First-principles data

compound; space group; case; theory; remark; ω_max(Γ) [cm⁻¹]; observed
ScAl5N6; No. 157; -; r2SCAN meta-GGA; without LO-TO splitting; 778; -
BaSrMgB2S6; No. 8; under biaxial strain of +2% in the (100) plane; DFT (PBEsol); without LO-TO splitting; 850; -
potassium azide (KN3); No. 166; -; SG4; without LO-TO splitting; 2213; KN3 (I4/mcm): highest zone-centre phonon 2030 cm⁻¹ (powder, IR spectroscopy)
Pt2Mo-type MoNi2; -; under biaxial strain of -1.5% in the (001) plane; PET-OMAD-S (machine-learned potential); without LO-TO splitting; 265; -